Hg₂Cd₃S₃Se₂ [No. 160], -1.5% biaxial strain parallel to (0001)
functional: PBEsol+D3
remark: doubtful: so small a gap may close between the k-points
computed band gap: 0.1 eV

wurtzite SiC, initial structure: wurtzite
functional: GW (G0W0 from PBE)
computed band gap: 3.2 eV
experiment: band gap = 3.2 eV (2H)

W₄S₃Se₅ [No. 156], P3m1 chemical order, 10% hetero-pairs
functional: PBE+D3(BJ)
computed band gap: 0.8 eV

In₂CuAgSe₄ [No. 42]
functional: PBEsol+D3(BJ)
computed band gap: 0.0 eV
experiment: In2CuAgSe4 (alloy, I-42d): band gap = 1.09 eV (film, 300 K, optical transmission)